DFT results

Calculations on MnGa$_4$ [Im-3m, cubic] (biaxially strained by +3.6% in the (001) plane) with PET-OMat-S (machine-learned potential) yield a cell volume per atom of 18 A^3/atom. Calculations on InGaSe$_2$ [P3m1, trigonal] with r2SCAN+D3(BJ) yield a calculated smallest direct gap of 0.932 eV. With GFN1-xTB (tight binding), we obtain for AuC6 [P6/mmm] (at 9 GPa) (remark: doubtful: it relaxed to a cell whose proportions differ from the given one's by over 8%) a cell volume per atom of 11 A^3/atom. With GGA-PBEsol, we obtain for Ag$_3$AsO$_3$ [R3c, rhombohedral] (ε$_{biax}$ = +2% in the (0001) plane, all other strains zero) a calculated smallest direct gap of 2.134 eV. Calculations on ZrO2 [P42/nmc] (-0.75% uniaxial strain along [110]) with rigid-ion Morse (force field) (remark: doubtful) yield an energy difference ΔE with respect to the unstrained lattice of 1.250 meV/atom and an axial stress under uniaxial loading (tensile positive) of -4.857 GPa. Calculations on Ca$_4$PBiO [I4mm, tetragonal] (lattice parameters set to Ca$_4$AsBiO values) with r²SCAN yield a calculated electronic band gap of 1.5 eV. With PET-OMat-S (machine-learned potential), we obtain for Zn2SeTe [Pmc21] (Pm order with 67% unlike pairs) a cell volume per atom of 27 A^3/atom. Calculations on Na$_3$Li$_3$Sb$_2$ [P3m1, trigonal] (lattice parameters set to Na$_3$Li$_3$As$_2$ values) with r²SCAN yield a calculated electronic band gap of 1.0 eV. With GGA-PBEsol, we obtain for 14H-SiC (biaxially strained by -0.8% in the (0001) plane) a cell volume per atom of 10 A^3/atom. Measurements on unstrained SiC (P3m1) find a volume of 10.35 Å³/atom (diffraction). Calculations on Sr$_6$CN$_2$Se [P4/mmm, tetragonal] (lattice parameters set to Sr$_6$CN$_2$Te values) with HSE yield a calculated electronic band gap of 0.4 eV. With MACE-MPA-0 (machine-learned potential), we obtain for Mn$_6$IrPd [P-6m2, hexagonal] an E$_{form}$ of -0.1 eV per atom. Calculations on HfN [P63/mmc] with GGA-PBEsol yield a single-crystal elastic constant C33 of 584.5 GPa, a single-crystal elastic constant C44 of 136.9 GPa, a Voigt-Reuss-Hill Poisson ratio ν$_{VRH}$ of 0.246, a longitudinal wave velocity of the polycrystalline aggregate of 6.071 km s⁻¹, a polycrystalline transverse sound velocity of 3.523 km s⁻¹ and a θ$_D$ from elastic constants of 518.1 K. In the lab, HfN (B1, Fm-3m) shows a Debye temperature of 421 K (calorimetric, computed per mole of metal atoms only, low-temperature specific heat). In the lab, HfN (cubic, Fm-3m) shows a Poisson's ratio of 0.25. Calculations on a freestanding sheet of Zr$_4$Se$_7$S (lattice parameters set to Mo$_4$Se$_7$S values) with GGA-PBEsol yield an average nearest-neighbor distance of 2.547 Å, a vertical distance between the top and bottom atoms of 3.707 Å and a ⟨d⟩ from the Zr site to its 6 NNs of 2.620 Å. With GGA-PBE, we obtain for Ba$_2$HfTiO$_6$ [P4/mmm, tetragonal] (remark: doubtful: it includes the strain energy of another functional's geometry) an energy difference ΔE with respect to the Pmm2 ordered configuration of 7.103 meV/atom. Calculations on HfMoN$_2$ [P-6m2, hexagonal] (at 12 gigapascals) with GGA-PBEsol yield a lattice constant a of 2.890 Å, a unit-cell edge length c of 5.713 Å, a volumetric mass density of 12.16 g/cm³, an average nearest-neighbor distance of 2.165 Å, a shortest N–neighbor distance in the first coordination shell of 2.133 Å and a longest N bond length in the first coordination shell of 2.262 Å. Calculations on a freestanding sheet of BiSbI$_6$ (uniaxially strained by +2% along a shortest lattice vector) with GGA-PBE yield an average nearest-neighbor distance of 3.070 Å, a vertical distance between the top and bottom atoms of 3.609 Å, a shortest I–neighbor distance in the first coordination shell of 3.059 Å, a longest I bond length in the first coordination shell of 3.125 Å and an in-plane transverse strain of -0.655 %. Calculations on SrZn$_2$N$_2$ [P2/m, monoclinic] (+1.6% axial strain in the [100] direction) with optB88-vdW yield an average DOS within approximately ±0.2 eV of the Fermi level of 0.217 states/eV per atom, an energy difference ΔE with respect to the unstrained lattice of 1.050 meV/atom and an axial stress under uniaxial loading (tensile positive) of 1.424 GPa. Calculations on ScAl$_3$O$_6$ [P-3m1, trigonal] (biaxially strained by -1% in the (0001) plane) with GGA-PBEsol yield a min. optical phonon freq. at Γ (imag. as negative) of 138.5 cm-1, a mean clamped-ion dielectric constant of 3.686, a direction-averaged n(0) of 1.920 and a birefringence (n$_e$ − n$_o$) of -0.074. Calculations on FePd3Co3Al [P-4m2] with GGA-PBEsol yield a cell volume per atom of 13 A^3/atom. With GGA-PBEsol, we obtain for Nb$_2$ZrCN$_2$ [I4/mmm, tetragonal] an E$_{form}$ of -1.2 eV per atom. With GGA-PBE, we obtain for Pd5B [I4/mmm] (-2.4% uniaxial strain along [110]) a cell volume per atom of 14 A^3/atom. Calculations on NbSiC2 [P3m1] with MACE-MPA-0 (machine-learned potential) yield a B$_0$ of 136 GPa. With GGA-PBE, we obtain for Sr2NiTeO6 [I4/m] (+1% uniaxial strain along [001], other dimensions held) (remark: not the ground state) a magnetic moment of 0.2 Bohr magnetons per atom. Calculations on Li2MgMn3O8 [R-3m] (-2.4% biaxial strain in the (0001) plane) with GGA-PBEsol yield a maximum site-projected spin moment of 2.697 μ_B. In experiments on unstrained Li2MgMn3O8 (cation-ordered cubic spinel, P4332), the ordered moment is 3 μB (powder, for Mn, 1.8 K, SQUID magnetisation isotherm up to 7 T). With GFN1-xTB (tight binding), we obtain for GaIn$_5$N$_6$ [P3m1, trigonal] (biaxially strained by -1.5% in the (11-20) plane) an energy difference ΔE with respect to the unstrained lattice of 3.196 meV/atom and an average in-plane stress (tensile positive) of -2.073 GPa. Calculations on Ge$_3$Si$_3$N$_8$ [Pm, monoclinic] (ε$_{biax}$ = +1.5% in the (001) plane, all other strains zero) with SCAN yield a calculated electronic band gap of 3.4 eV. With SevenNet-0 (machine-learned potential), we obtain for SnGeO$_4$ [Cmmm, orthorhombic] an E$_{form}$ of -1.6 eV per atom. Calculations on SiGe [Cm, monoclinic] with Tersoff (force field) yield a cell volume per atom of 21 A^3/atom. Calculations on Sr2TiSnO6 [Fm-3m] (-2% biaxial strain in the (001) plane) with GGA-PBEsol (remark: doubtful) yield a harmonic average of the effective mass of holes over crystal directions of 1.066 m₀. Calculations on H$_4$MgZnO$_4$ [C2/m, monoclinic] (+0.75% axial strain in the [010] direction) with LDA yield an energy difference ΔE with respect to the unstrained lattice of 0.205 meV/atom and an axial stress under uniaxial loading (tensile positive) of 1.170 GPa. Calculations on Tl$_2$Cd$_2$CuO$_6$ [I4/mmm, tetragonal] with SevenNet-l3i5 (machine-learned potential) yield a cell volume per atom of 14 A^3/atom. With GGA-PBE, we obtain for In3GaN4 [Pm] (-1.5% biaxial strain in the (001) plane) an energy difference ΔE with respect to the unstrained lattice of 5.096 meV/atom and an average in-plane stress (tensile positive) of -3.551 GPa.